Calculations on VCo₃Ga₄ intermetallic (space group #123) with LDA yield an electronic density of states near the Fermi level (within about 0.2 eV) of 0.610 states/eV per atom. With HSE06, we obtain for Ba₂PdCu intermetallic (space group #160) (remark: doubtful: it includes the strain energy of another functional's geometry) an enthalpy of formation of -0.4 eV per atom. Calculations on the magnesium gold nitride Mg₃AuN (space group #221) with PET-OMAD-S (machine-learned potential) (remark: without LO-TO splitting) yield a highest optical phonon frequency at Γ of 519 cm-1. Calculations on SrPH (space group #160) with PBEsol yield a m_e* of 0.37 m₀. With r2SCAN, we obtain for BiSb₃O₈ (space group #5) ((001) plane strained biaxially by +1%) a strain energy per atom of 1.964 meV/atom and a mean in-plane stress σ_∥ (positive = tensile) of 2.393 GPa. Calculations on the sodium lead mercury chloride Na₂PbHgCl₆ (space group #146) (-1.5% [11̄00] uniaxial strain) with LDA yield a calculated band-gap energy of 2.7 eV. With rVV10, we obtain for silicon (Si) (space group #63) an average volume per atom of 16 A^3/atom. In experiments on Si (Fd-3m), the volume is 20.02 Å³/atom (diffraction). With r2SCAN+rVV10, we obtain for the magnesium scandium nitride Mg₂Sc₆N (space group #225) (remark: doubtful: the average over energy may be far from the value at the Fermi level itself, and can even change the other way) an electronic density of states near the Fermi level (within about 0.2 eV) of 0.794 states/eV per atom.